Calculated properties

Formula & Symmetry & Case & Method & CBM depth below vacuum [eV] & measured \\
\hline
Ge3As2P & C2/m & sheet, 1 layer & rVV10 & 4.09 & - \\
SrTiO$_{3}$ & R-3 & (11-20) surface, d$_{slab}$ = 10.7 Å & rev-vdW-DF2 & 2.37 & SrTiO3 (perovskite, Pm-3m): electron affinity = 4.1 eV (single crystal) \\
Ba$_{2}$ZnAsSb & P2$_{1}$/m & (010) surface, d$_{slab}$ = 11.5 Å & HSE06 hybrid DFT & 2.65 & - \\
ordered Mg$_{0.5}$Hg$_{0.5}$S & Cm & (010) surface, d$_{slab}$ = 5.7 Å & HSE06 hybrid DFT & 3.20 & - \\